First-principles data

According to PBE+D3(BJ), VMoSe3Te in P3m1, trigonal has a calculated band gap of 0.00 eV.
According to HSE06, FeSi-type RuGe (-1% biaxial strain in the (111) plane) (remark: doubtful: the step to a band edge, which was taken from another method's bands, may not hold here) has a calculated smallest direct gap of 0.647 eV. Measurements on unstrained RuGe (B20 cubic, P213) find a band gap of 0.15 eV (ceramic, electrical resistivity).
At the PBE level, K2Ca2AsBi in P4mm, tetragonal shows an energy of formation of -0.77 eV/atom.
At the LDA level, Sc2Ge2O5 in P-3m1 shows a volume of 12.4 Å³/atom.
According to WC, wurtzite CdTe in P6_3mc, hexagonal (+0.8% biaxial strain in the (0001) plane) has a calculated smallest direct gap of 0.727 eV. As measured, CdTe (P63mc) has a band gap of 1.47 eV (film, UV-Vis absorption).
According to r2SCAN, NaMnP2O7 in P-1, triclinic has a net moment of 0.36 μB/atom.
According to PET-MAD-S 1.6 (machine-learned potential), γ''-FeN (remark: without LO-TO splitting) has a top optical phonon of 665 cm-1.
At the LDA level, SbB7P8 in P-6m2, hexagonal shows a calculated band gap of 0.00 eV.
At the PBEsol level, CaCu5-type GdCo5 shows a volume of 13.2 Å³/atom. Experiment gives it a volume of 14.12 Å³/atom (diffraction).
At the PET-OMat-S (machine-learned potential) level, Fe2CoAg in Pmmm, orthorhombic shows a bulk modulus of 110 GPa.
At the AM05 level, Na2ClF in P4/mmm shows a volume of 18.5 Å³/atom.
According to rigid-ion Morse (force field), Mg2TiZrO6 in R3, rhombohedral has a lowest optical phonon at the zone centre (negative if imaginary) of 207.3 cm⁻¹.